CrMo2V in R-3m / DFT (r2SCAN) / site magnetic moment (max.): 2.22 μ_B / μ_0M_s: 0.00 T / absolute DOS spin polarization at E_F: 0.00 % / E(lowest non-FM order) − E(FM): -132 meV per magnetic atom
cubic Ni3B7O13Br boracite / DFT (r2SCAN) / site magnetic moment (max.): 1.66 μ_B / μ_0M_s: 0.00 T / E(lowest non-FM order) − E(FM): -21 meV per magnetic atom
NiV2O5 in P-1 / r²SCAN+U (remark: the magnetic order is undecided) / site magnetic moment (max.): 1.69 μ_B / μ_0M_s: 0.00 T / E(lowest non-FM order) − E(FM): -7 meV per magnetic atom
Ho2Cu2O5 in Pna21 / DFT (r2SCAN) (remark: 4f moments left out) / site magnetic moment (max.): 0.64 μ_B / μ_0M_s: 0.00 T / E(lowest non-FM order) − E(FM): -1 meV per magnetic atom
NiCoMoS4 in P1 / r²SCAN+rVV10 / site magnetic moment (max.): 1.76 μ_B / μ_0M_s: 0.03 T / absolute DOS spin polarization at E_F: 3 %
Cu2TiO6Se in P-1 / r²SCAN+rVV10 / site magnetic moment (max.): 0.65 μ_B / μ_0M_s: 0.00 T / E(lowest non-FM order) − E(FM): -6 meV per magnetic atom
HfTi2Cr3Ge3 in Amm2 / DFT (PBEsol) / site magnetic moment (max.): 1.29 μ_B / μ_0M_s: 0.32 T / absolute DOS spin polarization at E_F: 64 % / E(lowest non-FM order) − E(FM): 29 meV per magnetic atom
Cr2SrLi2Se5 in P-1 / DFT (r2SCAN) (remark: the magnetic order is undecided) / site magnetic moment (max.): 2.95 μ_B / μ_0M_s: 0.32 T / E(lowest non-FM order) − E(FM): 0.0 meV per magnetic atom
FeNaO2 in R32 / DFT (r2SCAN) / site magnetic moment (max.): 3.57 μ_B / μ_0M_s: 0.00 T / E(lowest non-FM order) − E(FM): -340 meV per magnetic atom; vs lab value: FeNaO2 (R-3m): saturation moment per atom = 1.25 μB (in a saturating field, pulsed-field magnetization to 25 T); FeNaO2 (β, Pna21): ordered moment = 4.2 μB (for Fe, 290 K)
Cu2NdO4 in C2/c / r²SCANh (remark: 4f moments left out) / site magnetic moment (max.): 0.67 μ_B / μ_0M_s: 0.00 T / E(lowest non-FM order) − E(FM): -2 meV per magnetic atom
Ti3Al2O5 in P-1 / r²SCAN+U / site magnetic moment (max.): 1.16 μ_B / μ_0M_s: 0.00 T / absolute DOS spin polarization at E_F: 0.00 %
OsScBiKO6 in R3 / hybrid DFT (HSE06) / site magnetic moment (max.): 1.36 μ_B / μ_0M_s: 0.00 T / E(lowest non-FM order) − E(FM): -48 meV per magnetic atom